Calculated properties

We ran PBEsol on L21 LuCu₂In and found that its volume is 16.8 Å³ per atom. Experiment gives LuCu2In (Fm-3m) a volume of 17.24 Å³/atom (diffraction).
When TiNiSi-type MnCoSi is calculated with CHGNet 0.3.0 (machine-learned potential), the volume is 11.9 Å³ per atom. In the lab, it shows a volume of 12.27 Å³/atom (diffraction).
When CaHfO₂F₂ in R3m, rhombohedral is calculated with SevenNet-0 (machine-learned potential), the volume is 12.5 Å³ per atom.
We ran PET-OMat-S (machine-learned potential) on fcc barium and found that its volume is 65.4 Å³ per atom. In experiments on Ba (Im-3m), the volume is 63.44 Å³/atom (300 K, diffraction).
When CdMg₃SeS₃ in Pmm2, orthorhombic is calculated with PBEsol, the volume is 23.9 Å³ per atom.
We ran MACE-MPA-0 (machine-learned potential) on YAl₅N₆ in C2/m, monoclinic and found that its volume is 9.6 Å³ per atom.
When GeSnSSe in R3m is calculated with PET-MAD-S 1.6 (machine-learned potential) (remark: doubtful: it relaxed to a cell whose proportions differ from the given one's by over 8%), the volume is 25.1 Å³ per atom.
When Pb4TeSe3 in Pm-3m is calculated with PET-MAD-S 1.6 (machine-learned potential), the volume is 31.1 Å³ per atom.
When Pd in Fm-3m is calculated with PBEsol, the volume is 14.6 Å³ per atom. In experiments on it, the volume is 14.75 Å³/atom (diffraction).
We ran r2SCAN+rVV10 on Ge₂Sc₂SeTe₄ in Cm, monoclinic and found that its volume is 28.1 Å³ per atom.
When Ti in Fm-3m is calculated with PBEsol, the volume is 16.6 Å³ per atom. In experiments on Ti (P63/mmc), the volume is 17.66 Å³/atom (diffraction).
When BiSb₃Se₃Te₃ in Pm, monoclinic is calculated with PBE+D3(BJ), the volume is 29.3 Å³ per atom.
We ran MACE-MPA-0 (machine-learned potential) on ZrTiSi₂ in Pmn2₁, orthorhombic and found that its volume is 16.2 Å³ per atom.
We ran rigid-ion Morse (force field) on Li4SiGeO6 in Cm and found that its volume is 10.5 Å³ per atom.
We ran LDA on cubic sodium tantalate in Pm-3m, cubic and found that its volume is 12.1 Å³ per atom. In experiments on it, the volume is 12.15 Å³/atom (diffraction).
When BaSrPb₆ in Fm-3m, cubic is calculated with PBEsol, the volume is 30.9 Å³ per atom.